Computed values

Compound  Symmetry  System  Functional  Remark  Result  experiment
HgCd7S2Se6  P3m1  -  HSE06  -  calculated largest energy gap near the Fermi level 1.469 eV; calculated electronic gap between occupied and empty levels 1.469 eV  -
SnPb6S3Se4  P1  neutral sulfur on the lead site (S_Pb) (site 1 of 6), 28-atom supercell  HSE12s  -  calculated largest energy gap near the Fermi level 0.495 eV; calculated electronic gap between occupied and empty levels 0.495 eV  -
Y2C3N6  R-3c  Ti substituting for Y, 1 in 8  HSE06  doubtful  calculated largest energy gap near the Fermi level 2.603 eV  -
Pb7SnS8 (lead tin sulfide)  I4/mmm  silver substituting for lead (Ag_Pb) (site 1 of 2), 1 of 14 replaced  HSE06  -  calculated largest energy gap near the Fermi level 0.243 eV; calculated electronic gap between occupied and empty levels 0.000 eV  -
Na4AuCoO5 (sodium gold cobalt oxide)  Cmcm  neutral vacancy on the oxygen sublattice (V_O) (3-fold site), 44-atom supercell  DSH  doubtful  calculated largest energy gap near the Fermi level 3.080 eV  -
ScInTe3 (scandium indium telluride)  Cc  -  r2SCAN+rVV10  -  calculated largest energy gap near the Fermi level 0.747 eV; calculated electronic gap between occupied and empty levels 0.747 eV  -
ScSbSe2Te  P1  -  HSE06+D3(BJ)  -  calculated largest energy gap near the Fermi level 0.718 eV; calculated electronic gap between occupied and empty levels 0.718 eV  -
strontium boride  Pm-3m  -  HSE06  -  calculated largest energy gap near the Fermi level 0.404 eV; calculated electronic gap between occupied and empty levels 0.404 eV  band gap = 1.0 eV (cubic hexaboride (CaB6 type), 20 K, ARPES)
copper(I) tetracyanoborate  P-43m  silver substituting for copper (Ag_Cu), 1 of 4 replaced  HSE06  -  calculated largest energy gap near the Fermi level 4.779 eV; calculated electronic gap between occupied and empty levels 4.779 eV  -
Pb2UTeO8  P21/c  neutral vacancy on the oxygen sublattice (V_O) (site 2 of 4), 24-atom supercell  DSH  -  calculated largest energy gap near the Fermi level 3.756 eV; calculated electronic gap between occupied and empty levels 3.756 eV  -
Rb2Ag4S3 (rubidium silver sulfide)  C2/m  arsenic substituting for sulfur (As_S) (site 2 of 3), 1 of 12 replaced  MS0  -  calculated largest energy gap near the Fermi level 0.287 eV; calculated electronic gap between occupied and empty levels 0.000 eV  -
thallium trichlorostannate  R-3  gallium substituting for tin (Ga_Sn), 1 of 6 replaced  RS-DDH  doubtful  calculated largest energy gap near the Fermi level 2.004 eV  -
YFe2O4 (yttrium iron oxide)  P2/m  cobalt substituting for iron (Co_Fe), 1 of 8 replaced  r2SCAN+rVV10  -  calculated largest energy gap near the Fermi level 0.650 eV; calculated electronic gap between occupied and empty levels 0.314 eV  -
Pb8S4SeTe3  P-1  neutral selenium on the lead site (Se_Pb) (site 1 of 4), 32-atom supercell  HSEsol  -  calculated largest energy gap near the Fermi level 0.756 eV; calculated electronic gap between occupied and empty levels 0.756 eV  -
dimagnesium silicide  Fm-3m  neutral vacancy on the silicon sublattice (V_Si), 48-atom supercell  HSE06  doubtful: a hybrid seldom loses a moment, so this one has probably kept a false state from its start  calculated largest energy gap near the Fermi level 0.706 eV; calculated electronic gap between occupied and empty levels 0.000 eV; total spin magnetic moment of the cell 0.000 μ_B; largest single-site spin moment (m_max) 0.000 μ_B  undoped Mg2Si (cubic, Fm-3m): band gap = 0.77 eV
Fr2PdBr6  Fm-3m  neutral Fr vacancy, 36-atom cell  LDA  -  calculated largest energy gap near the Fermi level 0.667 eV; calculated electronic gap between occupied and empty levels 0.000 eV  -